{"compound": "AgRb3Te", "space_group": "P6_3/m", "system": "on the lattice of Cs3AgTe", "method": "SevenNet-l3i5 (machine-learned potential)", "remark": "without LO-TO splitting", "ω_max(Γ) [cm-1]": 157}
{"compound": "CsK2RhCl6", "space_group": "R-3", "system": "at 6 GPa", "method": "GGA-PBEsol", "remark": "without LO-TO splitting", "ω_max(Γ) [cm-1]": 336}
{"compound": "HgCd3STe3", "space_group": "P3m1", "system": "-1% uniaxial strain along [11-20]", "method": "SOGGA11", "remark": "without LO-TO splitting", "ω_max(Γ) [cm-1]": 256}
{"compound": "ZrHf2C2", "space_group": "R-3m", "method": "HSE06", "remark": "without LO-TO splitting", "ω_max(Γ) [cm-1]": 596}
{"compound": "PdBaAs", "space_group": "P-6m2", "method": "PET-OMat-S (machine-learned potential)", "remark": "without LO-TO splitting", "ω_max(Γ) [cm-1]": 189}
{"compound": "Ga2Zn2Y", "space_group": "I4/mmm", "system": "at 1.5 GPa", "method": "GGA-PBEsol", "remark": "without LO-TO splitting", "ω_max(Γ) [cm-1]": 272}
{"compound": "Al2In2N3P", "space_group": "Pmm2", "method": "HSE06", "remark": "without LO-TO splitting", "ω_max(Γ) [cm-1]": 644}
{"compound": "Cs3SbS3", "space_group": "R3m", "method": "r²SCAN", "remark": "without LO-TO splitting", "ω_max(Γ) [cm-1]": 337}
{"compound": "ZrS2", "space_group": "P63mc", "method": "r2SCAN+D3(BJ)", "remark": "without LO-TO splitting", "ω_max(Γ) [cm-1]": 353, "measured": "ZrS2 (1T trigonal, P-3m1): highest zone-centre phonon = 334 cm⁻¹ (300 K, micro-Raman spectroscopy)"}
{"compound": "PtTl2IBr5", "space_group": "I4mm", "method": "r²SCAN", "remark": "without LO-TO splitting", "ω_max(Γ) [cm-1]": 231}
{"compound": "Rh3Ag2Sb", "space_group": "P-3m1", "system": "+2.4% biaxial strain in the (0001) plane", "method": "PET-OMAD-S (machine-learned potential)", "remark": "without LO-TO splitting", "ω_max(Γ) [cm-1]": 226}
{"compound": "AuAg2K3F6", "space_group": "C2/m", "method": "PET-MAD-S 1.6 (machine-learned potential)", "remark": "without LO-TO splitting", "ω_max(Γ) [cm-1]": 521}
{"compound": "Mg4CsPAs2", "space_group": "P4/mmm", "system": "at 1.5 GPa", "method": "HISS", "remark": "without LO-TO splitting", "ω_max(Γ) [cm-1]": 339}
{"compound": "NbSrNO2", "space_group": "P4mm", "system": "+3% shear strain between [100] and [001]", "method": "r²SCAN", "remark": "without LO-TO splitting", "ω_max(Γ) [cm-1]": 835}
{"compound": "Sn5Mg", "space_group": "P-62m", "method": "SevenNet-0 (machine-learned potential)", "remark": "without LO-TO splitting", "ω_max(Γ) [cm-1]": 111}
{"compound": "AlCu2Ni", "space_group": "P4/mmm", "method": "SevenNet-l3i5 (machine-learned potential)", "remark": "without LO-TO splitting", "ω_max(Γ) [cm-1]": 310}